## yellow InI3, ε_biax = +3% in the (001) plane, all other strains zero
r2SCAN+D3(BJ) results
strain energy: 3.479 meV atom⁻¹
avg. in-plane stress (+ = tension): 0.394 GPa

## murashkoite (FeP)
r2SCAN meta-GGA results
maximum site-projected spin moment: 1.125 μ_B
measured: ordered moment = 0.37 μB (MnP-type orthorhombic, helimagnetic, for Fe, neutron diffraction)

## tetragonal ordered BaZr0.5Ti0.5O3 [P4/mmm], uniaxially strained by +3% along [110], zero transverse strain
rigid-ion Morse (force field) results
strain energy: 9.518 meV atom⁻¹
tension-positive uniaxial stress: 6.944 GPa

## Ga3TeSeS, nanosheet, biaxially strained in plane by +3%
PBE0@PBE results
electron affinity (EA): 3.77 eV

## trigonal GaAl2N3 [P3m1], (0001) biaxial strain, ε = +2%
DFT (PBEsol) results
calculated band gap: 2.62 eV
measured: GaAl2N3 (alloy, P63mc): band gap = 4.87 eV (film, optical transmittance and reflectance)

## trigonal ordered AlAs0.5Sb0.5 [P3m1], ε_[1-100] = +3%, uniaxial
DFT (PBE) results
remark: without LO-TO splitting
top zone-centre optical mode: 334 cm-1

## monoclinic ordered CdSe0.25Te0.75 [Pm]
DFT (PBEsol) results
length of lattice vector a: 7.405 Å
lattice parameter b: 4.523 Å
c: 7.824 Å
density: 5.776 g/cc
average nearest-neighbor distance: 2.727 Å
lattice angle β of the conventional cell: 90.04 degrees

## trigonal W2MoO9 [P-3m1], (11-20) biaxial strain, ε = +2.4%
DFT (PBEsol) results
V/N: 14.1 A^3/atom

## orthorhombic ordered Ba0.5Ca0.5TiO3 [Amm2], (001) biaxial strain, ε = -1%
DFT (PBE) results
distance from barium to the furthest atom in its first coordination sphere: 2.970 Å
ε⊥ (normal to the (001) plane): 0.651 %

## hexagonal ordered In0.5Ga0.5S0.5Se0.5 [P-6m2]
rVV10 results
remark: doubtful: the gap is so narrow that the bands may be inverted
hole conductivity effective mass (directional harmonic mean): 0.313 m_e

## orthorhombic ZrPtSi2 [Pmn2_1], (001) biaxial strain, ε = +1.5%
DFT (PBEsol) results
density of states within about 0.2 eV of the Fermi energy: 0.273 states/eV per atom
strain energy: 6.224 meV atom⁻¹
avg. in-plane stress (+ = tension): 4.255 GPa

## monoclinic SrGa2As2 [P2_1/c], (001) biaxial strain, ε = -2%
DFT (PBEsol) results
distance from strontium to the furthest atom in its first coordination sphere: 3.930 Å
ε⊥ (normal to the (001) plane): 1.746 %

## Ti2GeO6 [C222]
PBE+U results
effective mass of electrons: 1.54 m_e

## tetragonal PbSnSe2 [P4/mmm]
DFT-LDA results
V/N: 26.4 A^3/atom

## cubic Fe2NiSi [F-43m]
DFT (PBE) results
V/N: 11.3 A^3/atom

## tetragonal CdCl2 [I-42d]
MACE-MPA-0 (machine-learned potential) results
remark: doubtful: it relaxed to a cell whose proportions differ from the given one's by over 8%
V/N: 36.0 A^3/atom
measured: CdCl2 (R-3m): volume = 24.94 Å³/atom (diffraction)